DFT results

B3LYP run on cubic europium hexaboride [Pm-3m, No. 221] finished: a-axis lattice constant = 4.186 Å; vs expt.: a = 4.182 Å (CaB6 type)
r2SCAN+D3 run on orthorhombic O20P5Rb3Ti3 [Pca2_1, No. 29] finished: formation energy from the elements = -2.78 eV atom⁻¹
BEEF-vdW run on bcc columbium finished: shear modulus (isotropic average) = 29.0 GPa, isotropic modulus of elasticity E = 82.4 GPa, Poisson's ratio of a randomly oriented polycrystal = 0.419, elastic stiffness coefficient c11 = 238 GPa, elastic stiffness coefficient c12 = 135 GPa, elastic stiffness coefficient c13 = 135 GPa; vs expt.: shear modulus = 37.5 GPa (bcc), Young's modulus = 105 GPa (293 K, isotropic aggregate), Poisson's ratio = 0.38 (bcc, 293 K), C11 = 246.2 GPa (298 K, ultrasonic pulse superposition), C12 = 135 GPa (single crystal, 300 K)
vdW-DF2 run on η-TiNi3 [P63/mmc] finished: incompressibility = 162 GPa
PBE0 run on cubic strontium difluoride [Fm-3m, No. 225] finished: theoretical bandgap energy = 9.74 eV
rVV10 run on Ag2Nb(S2)(P2S6) [Pnma] finished: formation energy from the elements = -0.40 eV atom⁻¹
r2SCANh run on Y5Sn3 [P63/mcm] finished: average volume per atom = 28.6 Å3/atom; vs expt.: volume = 28.03 Å³/atom (diffraction)
r2SCAN0 run on monoclinic disodium hexatitanate [C2/m, No. 12], using the r²SCAN-relaxed structure finished: theoretical bandgap energy = 5.71 eV; vs expt.: band gap = 3.5 eV (powder)